Ga2Al2AsBi3 in P3m1, trigonal by r²SCAN (remark: without LO-TO splitting) => top zone-centre optical mode 303 cm^-1
K2CaCd2Te4 in C2/m, monoclinic by MACE-MPA-0 (machine-learned potential) (remark: without LO-TO splitting) => top zone-centre optical mode 171 cm^-1
RuGa2 in Fddd by GGA-PBEsol (remark: without LO-TO splitting) => top zone-centre optical mode 293 cm^-1
CSe in Pnma, orthorhombic by rVV10 (remark: without LO-TO splitting) => top zone-centre optical mode 990 cm^-1
Hg2GeSiAs4 in I-4, tetragonal, -1% [001] uniaxial strain by PET-OMat-S (machine-learned potential) (remark: without LO-TO splitting) => top zone-centre optical mode 348 cm^-1
K2Tl3InI6 in C2, monoclinic by r²SCAN (remark: without LO-TO splitting) => top zone-centre optical mode 112 cm^-1
Nb2AlN in P63/mmc, hexagonal by GGA-PBEsol (remark: without LO-TO splitting) => top zone-centre optical mode 624 cm^-1
wurtzite beryllium monoxide in P63mc, hexagonal, at 4 GPa by GGA-PBEsol (remark: without LO-TO splitting) => top zone-centre optical mode 885 cm^-1; vs lab value: BeO (bromellite, P63mc) at ambient pressure: highest zone-centre phonon = 1097 cm⁻¹ (Raman)
AgAlSiSe4 in I-4, tetragonal, +1% [001] uniaxial strain by r²SCAN (remark: without LO-TO splitting) => top zone-centre optical mode 416 cm^-1
strontium thioaluminate in I422, tetragonal, +1.6% isotropic strain within the (110) plane by GGA-PBEsol (remark: without LO-TO splitting) => top zone-centre optical mode 494 cm^-1
Hf2SnSSe5 in P3m1, trigonal, +1.6% [11-20] uniaxial strain by HSE06+D3(BJ) (remark: without LO-TO splitting) => top zone-centre optical mode 309 cm^-1
double perovskite LiLa2NbO6, +1% isotropic strain within the (001) plane by r²SCAN (remark: without LO-TO splitting) => top zone-centre optical mode 711 cm^-1
dinickel orthosilicate in Fd-3m, cubic, -1.5% isotropic strain within the (111) plane by PET-OMat-S (machine-learned potential) (remark: without LO-TO splitting) => top zone-centre optical mode 824 cm^-1; vs lab value: unstrained Ni2SiO4 (Fd-3m): highest zone-centre phonon = 848 cm⁻¹ (Raman)
SrNi2Cd in R-3m, rhombohedral by MACE-MPA-0 (machine-learned potential) (remark: without LO-TO splitting) => top zone-centre optical mode 209 cm^-1
Al6Si5 in R-3c, rhombohedral, -1.6% isotropic strain within the (0001) plane by GGA-PBEsol (remark: without LO-TO splitting) => top zone-centre optical mode 447 cm^-1
Mg4TaNbN6 in Cm, monoclinic, (100) in-plane biaxial strain of +2.4%, no out-of-plane cell relaxation by GGA-PBEsol (remark: without LO-TO splitting) => top zone-centre optical mode 816 cm^-1